* rhombohedral Cu6MoO8 (space group R-3): Boltzmann equation in r2SCAN+U (remark: without scattering by spins) κL,max/κL,min at 300 K from the r²SCAN+U phonon BTE 1.42, lattice thermal conductivity along the least conductive direction at 300 K (BTE, r2SCAN+U) 31.49 W/(m K), r2SCAN+U direction-averaged lattice thermal conductivity κL at 300 K 35.9 W/(m K)
* tetragonal Mg2MoO4 (space group P4122): Boltzmann equation in r2SCAN+U (remark: without scattering by spins) κL,max/κL,min at 300 K from the r²SCAN+U phonon BTE 1.10, lattice thermal conductivity along the least conductive direction at 300 K (BTE, r2SCAN+U) 13.83 W/(m K), r2SCAN+U direction-averaged lattice thermal conductivity κL at 300 K 14.8 W/(m K)
* cubic nickel orthosilicate (space group Fd-3m): Boltzmann equation in r2SCAN+U (remark: without scattering by spins) κL,max/κL,min at 300 K from the r²SCAN+U phonon BTE 1.00, lattice thermal conductivity κl along the lowest-conductivity direction, calculated with r²SCAN+U at 300 K 28.49 W/(m K), orientation-averaged phonon thermal conductivity at T = 300 K from r²SCAN+U Boltzmann transport calculations 28.49 W/(m K)
* manganese aluminate spinel: Boltzmann equation in r2SCAN+U (remark: without scattering by spins) κL,max/κL,min at 300 K from the r²SCAN+U phonon BTE 1.00, lattice thermal conductivity along the least conductive direction at 300 K (BTE, r2SCAN+U) 18.74 W/(m K), r2SCAN+U direction-averaged lattice thermal conductivity κL at 300 K 18.74 W/(m K)
* triclinic bismuth nickelate (space group P-1): Boltzmann equation in r2SCAN+U (remark: without scattering by spins) κL,max/κL,min at 300 K from the r²SCAN+U phonon BTE 1.47, lattice thermal conductivity along the least conductive direction at 300 K (BTE, r2SCAN+U) 2.62 W/(m K), r2SCAN+U direction-averaged lattice thermal conductivity κL at 300 K 3.18 W/(m K)
* monoclinic HfO4V (space group C2/m): Boltzmann equation in r2SCAN+U (remark: without scattering by spins) κL,max/κL,min at 300 K from the r²SCAN+U phonon BTE 1.75, lattice thermal conductivity along the least conductive direction at 300 K (BTE, r2SCAN+U) 5.59 W/(m K), orientation-averaged phonon thermal conductivity at T = 300 K from r²SCAN+U Boltzmann transport calculations 7.46 W/(m K), orientationally averaged lattice contribution to the thermal conductivity for a crystallite size of 20 nm at 300 K (DFT+U, r2SCAN functional) 2.98 W/(m K)
* monoclinic iron(II) oxide (space group C2/c): Boltzmann equation in r2SCAN+U (remark: without scattering by spins) κL,max/κL,min at 300 K from the r²SCAN+U phonon BTE 1.36, lattice thermal conductivity along the least conductive direction at 300 K (BTE, r2SCAN+U) 8.07 W/(m K), r2SCAN+U direction-averaged lattice thermal conductivity κL at 300 K 9.84 W/(m K) [experiment: FeO (Fm-3m): thermal conductivity = 2.3 W/(m K) (polycrystal, 298 K, laser flash)]
* trigonal Ni15O24Ti4 (space group P-3m1): Boltzmann equation in r2SCAN+U (remark: without scattering by spins) κL,max/κL,min at 300 K from the r²SCAN+U phonon BTE 1.08, lattice thermal conductivity along the least conductive direction at 300 K (BTE, r2SCAN+U) 14.69 W/(m K), r2SCAN+U direction-averaged lattice thermal conductivity κL at 300 K 15.43 W/(m K)
* tetragonal copper aluminate (space group I41/amd): Boltzmann equation in r2SCAN+U (remark: without scattering by spins) κL,max/κL,min at 300 K from the r²SCAN+U phonon BTE 1.15, lattice thermal conductivity along the least conductive direction at 300 K (BTE, r2SCAN+U) 6.19 W/(m K), orientation-averaged phonon thermal conductivity at T = 300 K from r²SCAN+U Boltzmann transport calculations 6.49 W/(m K), orientationally averaged lattice contribution to the thermal conductivity for a crystallite size of 50 nm at 300 K (DFT+U, r2SCAN functional) 4.6 W/(m K)
* melilite-type CoK2O7V2: Boltzmann equation in r2SCAN+U (remark: without scattering by spins) κL,max/κL,min at 300 K from the r²SCAN+U phonon BTE 2.12, lattice thermal conductivity along the least conductive direction at 300 K (BTE, r2SCAN+U) 0.60 W/(m K), orientation-averaged phonon thermal conductivity at T = 300 K from r²SCAN+U Boltzmann transport calculations 1.05 W/(m K), orientationally averaged lattice contribution to the thermal conductivity for a crystallite size of 20 nm at 300 K (DFT+U, r2SCAN functional) 0.786 W/(m K)
* monoclinic CaLaMnNbO6 (space group Pc): Boltzmann equation in r2SCAN+U (remark: without scattering by spins) κL,max/κL,min at 300 K from the r²SCAN+U phonon BTE 1.19, lattice thermal conductivity κl along the lowest-conductivity direction, calculated with r²SCAN+U at 300 K 2.10 W/(m K), orientation-averaged phonon thermal conductivity at T = 300 K from r²SCAN+U Boltzmann transport calculations 2.32 W/(m K)
* orthorhombic Co2Mn3O8 (space group Pmn21): Boltzmann equation in r2SCAN+U (remark: without scattering by spins) κL,max/κL,min at 300 K from the r²SCAN+U phonon BTE 2.19, lattice thermal conductivity along the least conductive direction at 300 K (BTE, r2SCAN+U) 10.42 W/(m K), r2SCAN+U direction-averaged lattice thermal conductivity κL at 300 K 18.4 W/(m K)